Calculated properties

Within vdW-DF2, monoclinic Hf₂Nb₂S₇Te [Cm] is found to have an average DOS within approximately ±0.4 eV of the Fermi level of 0.488 states/eV per atom.
Au substituting for Zn (site 2 of 2) in MgZn3Te4 [Amm2] (1 in 12) was studied in r2SCAN+D3(BJ), where its calculated widest gap in the density of states around EF equals 1.556 eV and its calculated gap between the highest occupied and lowest unoccupied levels equals 0.000 eV. Experiment gives undoped MgZn3Te4 (alloy, F-43m) a band gap of 2.4 eV (UV-vis-NIR transmittance).
Within MACE-MPA-0 (machine-learned potential), neutral Ge_{Ga} (site 3 of 3) in tetragonal Sr₂Zn₃Ga₄Ge [P-4m2] (30-atom cell, μi = μi(pure element)) is found to have a formation energy of 0.15 eV.
a (11-20)-oriented NiAs-type ScTe surface (film 14.1 angstroms in thickness) was studied in DFT-r2SCAN, where its vacuum work function equals 3.36 eV.
tetragonal VMo₂ [I4/mmm] was studied in BEEF-vdW, where its average DOS within approximately ±0.4 eV of the Fermi level equals 0.605 states/eV per atom.
monoclinic OsRuFe₂P₄ [Pm] was studied in DFT-HSE06 (remark: doubtful), where its formation energy from the elements equals -0.36 eV per atom.
tetragonal Y₂GaSi₂ [P4/mbm] was studied in MS-PBEl, where its average DOS within approximately ±0.4 eV of the Fermi level equals 0.355 states/eV per atom.
Within N12, a (100) film of Hf4Se (about 8 Å thick, with Sn for the outermost Hf) is found to have a vacuum work function of 4.10 eV.